First-principles data

W₄Se₇Te (P3m1, No. 156), +1% isotropic strain within the (0001) plane | GFN1-xTB (tight binding) | strain energy 2.291 meV per atom | average of the two in-plane principal stresses (tension taken as positive) 1.905 GPa
Sn₂LaKO₆ (Amm2, No. 38), -1% isotropic strain within the (010) plane | PBE | strain energy 2.712 meV per atom | average of the two in-plane principal stresses (tension taken as positive) -2.934 GPa
rutile FeF₂, +1% uniaxial strain parallel to [001] | r²SCAN (remark: without LO-TO splitting) | highest-frequency Γ mode without LO–TO splitting 510 1/cm; vs lab value: unstrained FeF2 (P42/mnm): highest zone-centre phonon = 494 cm⁻¹ (Raman)
PdPtSi₂ (Pmn2₁, No. 31), using the PtNiSi₂ cell parameters | PBEsol | D(E) averaged from about 0.2 eV below to about 0.2 eV above E_F 0.202 states/eV per atom
As₂SiO₅ (Cmc2₁, No. 36) | mBJ | theoretical minimum vertical band gap 4.319 eV
MoTe₂, free-standing 2D crystal, in-plane ε_xx = ε_yy = -0.5% | r²SCAN | theoretical E_gap 1.17 eV
MgSiN2 (R3m), +1.5% biaxial strain in the (0001) plane | PBE (remark: doubtful) | direction-averaged hole mass m_h (harmonic mean) 0.856 m₀
TlGaF4 (I-4m2) | r²SCAN (remark: without LO-TO splitting) | highest-frequency Γ mode without LO–TO splitting 609 1/cm
TiPbO₂Se (P4mm, No. 99) | PBEsol (remark: doubtful) | low-frequency dielectric constant 74.9
NbTiSe3Te (P3m1), -0.75% biaxial strain in the (0001) plane | LDA | D(E) averaged from about 0.2 eV below to about 0.2 eV above E_F 0.838 states/eV per atom
Al₂MgO₄ (Imma, No. 74) | SevenNet-0 (machine-learned potential) | G_VRH 109.6 GPa | Young's modulus E in the Hill approximation 275.5 GPa; vs lab value: Al2MgO4 (Fd-3m): Young's modulus = 238 GPa (ceramic); Al2MgO4 (spinel, Fd-3m): shear modulus = 109 GPa
Zr₂CaSrO₆ (Cmmm, No. 65) | r2SCAN+D3(BJ)-ATM | theoretical E_gap 3.85 eV
cubic SbRb₃ | BLYP | volume 47.8 Å³ per atom
O1-NiO₂ (P3̄m1, No. 164) | PBE+D3(BJ) | unit-cell edge length a 2.818 Å | lattice parameter c 4.390 Å | ρ 4.988 g/cm^3 | mean distance to the closest neighbouring atom 1.881 Å | minimum distance from Ni to its nearest neighbors 1.881 Å | largest Ni–ligand distance in the first coordination shell 1.881 Å
In₂S₂Se (P3̄m1, No. 164) | RPBE (remark: doubtful: it includes the strain energy of another functional's geometry) | formation enthalpy -0.24 eV atom⁻¹
PtIrSi₂ (P2₁/m, No. 11), -1.5% isotropic strain within the (100) plane | PBEsol | largest Ir–ligand distance in the first coordination shell 2.931 Å | out-of-plane strain ε_⊥ for the (100) orientation 1.012 %
KTlO2 (R-3m) | PET-OMat-S (machine-learned potential) | volume 16.4 Å³ per atom
Ge3Si (C2/m), +1% uniaxial strain along [001] | GFN1-xTB (tight binding) (remark: doubtful: the gap is so narrow that the bands may be crossed or inverted) | theoretical E_gap 0.10 eV
Hf2TiGeO8 (P2), +1.5% uniaxial strain along [001], other dimensions held | PBE | theoretical minimum vertical band gap 2.981 eV
beta-Sn₃N₄ (P6₃/m, No. 176), -0.75% uniaxial strain parallel to [0001] | r²SCAN | volume 16.6 Å³ per atom
rock-salt MgO, +2.4% isotropic strain within the (001) plane | PBEsol+D3(BJ) | lowest optical phonon frequency at Γ (imaginary shown as negative) 338.6 1/cm | average ε_∞ 3.253 | directionally averaged long-wavelength refractive index 1.804 | birefringence (n_e − n_o) -0.022; vs lab value: unstrained MgO (Fm-3m): refractive index = 1.7 (at 2200 nm, 298 K); unstrained MgO (cubic, Fm-3m): electronic permittivity = 2.964
Zn₃Cs₂N₂Se (P6/mmm, No. 191), under an applied pressure of 4.5 GPa | LDA | volume 24.5 Å³ per atom
VTaSe₅ (C2/m, No. 12) | PBE | ρ 5.303 g/cm^3 | mean distance to the closest neighbouring atom 2.413 Å | unit-cell edge length a 10.35 Å | b 9.727 Å | lattice parameter c 8.123 Å | conventional unit-cell parameter β 106.2 °
WVTi₂Si₈ (C222, No. 21) | LAK | D(E) averaged from about 0.4 eV below to about 0.4 eV above E_F 0.313 states/eV per atom